First-principles data

DFT (PBE) predicts that C substituting for N (next to 4 Hf and 2 Ti) in HfTiN2 (P4/mmm) (1 in 16) has a density of states within about 0.4 eV of the Fermi level of 0.405 states/eV per atom. DFT (PBEsol) gives P substituting for S in CoS2 (Pa-3) (1 in 16) a substitution energy of -0.47 eV. DFT (PBEsol) gives Mg1 Sb2(010) (#11) (d_slab = 4.0 Å) a mean distance to the nearest neighbour of 2.785 Å, a distance between the film's outermost nuclei of 1.951 Å and a shortest distance between two atoms of 2.755 Å. SevenNet-l3i5 (machine-learned potential) predicts that Cd1 K1 Sb1(100) (#129) (d_slab = 4.8 Å) has a surface energy of 0.24 J/m². DFT (PBE) gives HfWVIrO8 (Pmmm) a density of states within about 0.4 eV of the Fermi level of 0.518 states/eV per atom, a spin polarisation near the Fermi level of 27.26 % and a largest spin moment on one atom of 1.264 μB. MS2 gives an atomically thin sheet of Ge1 Se6 Sn2 (#148) (2 monolayers) an electron affinity of 5.40 eV. DFT (PBE) predicts that As2 Co1 Li2 Mn1 (#115) (remark: doubtful) has a density of states within about 0.4 eV of the Fermi level of 0.556 states/eV per atom, a spin polarisation near the Fermi level of -4.02 % and a largest spin moment on one atom of 2.380 μB. SevenNet-l3i5 (machine-learned potential) predicts that B1 Ca3 N3(110) (#123) (d_slab = 7.6 Å) has a surface energy of 0.54 J/m². In experiments on the (110) surface of InAs (F-43m), the ionisation energy is 5.42 eV ((110) face). HSE06+D3(BJ) gives ZB indium monoarsenide(110) (d_slab = 13.1 Å) an ionization potential of 5.24 eV. DFT (PBE) predicts that Ni3 Sn4(001) (#12) (d_slab = 5.0 Å) has a work function of 4.13 eV. RPBE predicts that Ba2 O6 Ti1 Zr1 (#25) (remark: doubtful: it includes the strain energy of another functional's geometry) has a formation energy of -2.98 eV per atom. PBE+D3 predicts that the (11-20) surface of ZnSnN2 (P-6m2) (7.3 Å film) (remark: doubtful: it includes the strain energy of another functional's geometry) has a surface energy of 1.11 J/m². DFT (PBEsol) gives Ge3 Si1 (#186) (remark: doubtful: the gap is so narrow that the bands may be crossed or inverted) a calculated band gap of 0.14 eV. PBE+D3(BJ) gives the (001) surface of BeHg2Zn (P21) (18.8 Å film) a density of states within about 0.2 eV of the Fermi level of 0.302 states/eV per atom. DFT (PBEsol) gives a substitutional germanium impurity at the phosphorus site (GeP) in Al2 As1 P1 (#160) (+1.2% equibiaxial strain in (0001) ∥ cubic {111}, replacing 1 in every 7) (remark: doubtful: the moment doesn't fit the electron count, so bands are partly filled on this k-mesh) a net spin moment of the cell of 0.778 μB and a largest spin moment on one atom of 0.125 μB. DFT (PBE) gives Ga4 In1 P5 (#44) (remark: without LO-TO splitting) a highest zone-center phonon frequency of 364 cm⁻¹. DFT (PBE) gives Sc2Al (P63/mmc) a volume of 21.4 Å³ per atom. AM05 predicts that Hf substituting for Ti in rock-salt TiC (Fm-3m) (1 in 16) has a density of states within about 0.4 eV of the Fermi level of 0.155 states/eV per atom. MACE-MPA-0 (machine-learned potential) predicts that Co2RuNi2Si10 (Imm2) has a bulk modulus of 177 GPa. WC gives the (111) surface of L12 Ni3Fe (Pm-3m) (6.1 Å film) (remark: doubtful: it includes the strain energy of another functional's geometry) a surface energy of 2.35 J/m². DFT (PBEsol) predicts that rock-salt yttrium monobismuthide(110) (#225) (d_slab = 6.6 Å) has a surface energy of 1.11 J/m². DFT (PBE) gives a neutral gallium interstitial (Ga_i) in Bi3 Ga1 Sc2 (#187) (24-atom host supercell) a density of states within about 0.4 eV of the Fermi level of 0.572 states/eV per atom. rev-vdW-DF2 gives F substituting for O in CuO (P42/mmc) (1 in 16) a density of states within about 0.4 eV of the Fermi level of 0.610 states/eV per atom. In experiments on Si0.5Ge0.5 (alloy, amorphous), the optical gap is 1.43 eV (film, hydrogenated a-Si,Ge:H, about 50 at.% Ge, magnetron sputtered, Tauc plot). DFT (PBE) predicts that zinc-blende SiGe(110) (#216) (H-terminated 15.8 Å slab) has a calculated band gap of 0.92 eV.